According to GGA-PBE, Ni2GeSi (#31) (uniaxial [100] strain of -1.2%) has a density of states within about 0.2 eV of the Fermi level of 0.321 states/eV per atom, an energy relative to the unstrained cell of 0.426 meV/atom and a uniaxial stress, positive in tension of -0.843 GPa.
According to PBE+D3(BJ), HfSnS4 (P-3m1) (at 0.5 GPa) has a lowest optical phonon at the zone centre (negative if imaginary) of 27.17 cm⁻¹, a mean electronic relative permittivity of 8.458 and a long-wavelength refractive index (mean over directions) of 2.908.
At the GGA-PBE level, Cd4S3Te (#38) (remark: doubtful: the gap is so narrow that the bands may be inverted) shows a hole mass (harmonic mean over directions) of 0.172 m_e.
According to GGA-PBE, a 2D form of SnMgO2 (remark: doubtful) has an electron affinity of 1.29 eV.
According to GGA-PBEsol, Pd2Ge (P63/mmc) (remark: doubtful: the k-mesh, or the interpolation on it, may be too coarse) has a density of states within about 0.2 eV of the Fermi level of 0.518 states/eV per atom.
According to PET-MAD-S 1.6 (machine-learned potential), elpasolite K2NaAlF6 (biaxial ε_∥ = +2%, (111) plane) has a volume of 13.5 Å³ per atom. In experiments on unstrained K2NaAlF6 (Fm-3m), the volume is 13.36 Å³/atom (diffraction).
According to rev-vdW-DF2, Ge2SbAsS5 (#156) has a mean electron mass of 0.59 electron masses.
At the GW (G0W0@PBEsol) level, SnSiO4 (#65) (biaxial ε_∥ = +1%, (001) plane) shows a calculated band gap of 3.98 eV.
At the r2SCAN+D3(BJ) level, NdAuPb (P63mc) (on the lattice of NdAuSn) shows a calculated band gap of 0.00 eV.
At the PBE+D3(BJ) level, W3ReSe8 (P-6m2) (-1.6% uniaxial strain along [11-20]) shows a volume of 19.5 Å³ per atom.
According to vdW-DF-cx, RbCuTaN2 (#115) has an energy of formation of -0.51 eV per atom.
At the GGA-PBEsol level, a 2D form of Ge2PbC3 shows a lattice constant a of 2.971 Å, a mean distance to the nearest neighbour of 1.947 Å, a height between the outermost atoms of 7.587 Å, a shortest distance from C to its first shell of neighbours of 1.767 Å and a longest distance from C to its first shell of neighbours of 2.005 Å.
According to GGA-PBE, YSc2In2N5 (#160) (uniaxial [11-20] strain of +1.5%) (remark: doubtful) has a mean electron mass of 0.56 electron masses.
At the r²SCAN level, AlVO3 (R3c) (remark: doubtful: it includes the strain energy of another functional's geometry) shows an energy of formation of -2.91 eV per atom.
According to HSE, Y2Sc5InN8 (#65) has a calculated band gap of 1.50 eV.
According to GGA-PBEsol, Nb2O5 (#10) has an energy of formation of -2.71 eV per atom. As measured, Nb2O5 (P2/m) has a formation enthalpy of -1899.5 kJ/mol (α, 298 K).
At the r²SCAN level, CaCdSi2O6 (#15) shows a volume of 12.2 Å³ per atom.
According to AM05, tetragonal BaTiO3 (P4mm) (on the lattice of PbTiO3) (remark: doubtful: it relaxed to a cell whose proportions differ from the given one's by over 8%) has a hole mass (harmonic mean over directions) of 1.389 m_e.
At the LDA level, WMoS2Se2 (#156) (biaxial ε_∥ = -3.6%, (0001) plane) shows a calculated smallest direct gap of 0.668 eV. Experiment gives WMoS2Se2 (alloy, P63/mmc) an optical gap of 1.74 eV (nanostructure, UV-Vis absorbance).
According to LDA, In3Cl2I (#187) has a calculated band gap of 1.07 eV.
At the MACE-MPA-0+D3(BJ) (machine-learned potential) level, tetragonal LiInO2 shows an energy of formation of -1.95 eV per atom.
At the GGA-PBE level, CoAuSn8 (#21) shows a lowest optical phonon at the zone centre (negative if imaginary) of 42.62 cm⁻¹.
At the Stillinger-Weber (force field) level, CdZnSSe (#156) shows a lowest optical phonon at the zone centre (negative if imaginary) of 93.69 cm⁻¹.
According to RPBE, Sn2STe (#166) has a volume of 30.0 Å³ per atom.